Simulation summary

According to r²SCAN, monoclinic AgF2Na [No. 11] (+2% uniaxial strain along [100], other dimensions held) has a wavenumber of the lowest-lying optical phonon at the Brillouin zone centre (negative if imaginary) of 65.77 cm-1, a one-third of the trace of the high-frequency dielectric tensor of 2.821 and an orientationally averaged refractive index in the long-wavelength limit of 1.680.

According to r2SCAN+D3(BJ), orthorhombic AgCu [No. 59] has a calculated VBM–CBM gap of 0.00 eV.

At the SevenNet-0 (machine-learned potential) level, tetragonal CIn2O [No. 122] shows a B0 of 104 GPa.

In the lab, HgO2 (Pbca) shows a volume of 14.62 Å³/atom (diffraction). According to MACE-MPA-0 (machine-learned potential), cubic HgO2 (mercuric peroxide) [No. 205] has a volume of 14.9 Å³ per atom.

According to HSE, rhombohedral Al3VZr2 [No. 166] has a volume of 17.8 Å³ per atom.

According to HSE, hexagonal CuMoNi [No. 187] has a B0 of 232 GPa.

At the LDA level, monoclinic Cl2O2Pb2Zn [No. 12] shows a wavenumber of the lowest-lying optical phonon at the Brillouin zone centre (negative if imaginary) of 62.79 cm-1.

At the optB88-vdW level, AgSnSb [Ima2] shows a calculated VBM–CBM gap of 0.00 eV.